Task: estimate the r2SCAN+rVV10 result for F1 I3 Sn1 (space group #160).
Answer: cell volume per atom 37.7 Å^3/atom

Task: estimate the PBEsol result for H1 Hf1 (space group #166).
Answer: cell volume per atom 12.3 Å^3/atom

Task: estimate the PBE result for Al2 Co1 Ru1 (space group #225).
Answer: cell volume per atom 12.6 Å^3/atom

Q: What does r²SCAN give for Al1 Li1 Te2 (space group #122)?
A: The cell volume per atom is 30.2 Å^3/atom.

Q: What does r2SCAN+rVV10 give for MgIn2Te4 (space group Pmn21)?
A: The cell volume per atom is 35.1 Å^3/atom.

Experiment gives Ba1 N1 Ni1 (Pnma) a volume of 19.89 Å³/atom (diffraction).
Task: estimate the r²SCAN result for Ba1 N1 Ni1 (space group #131).
Answer: cell volume per atom 18.6 Å^3/atom

Q: What does r²SCAN give for Sc5 Si6 Zr5 (space group #38)?
A: The cell volume per atom is 19.2 Å^3/atom.

Task: estimate the r²SCAN result for Li2 Sb2 Sr1 (space group #139).
Answer: cell volume per atom 25.6 Å^3/atom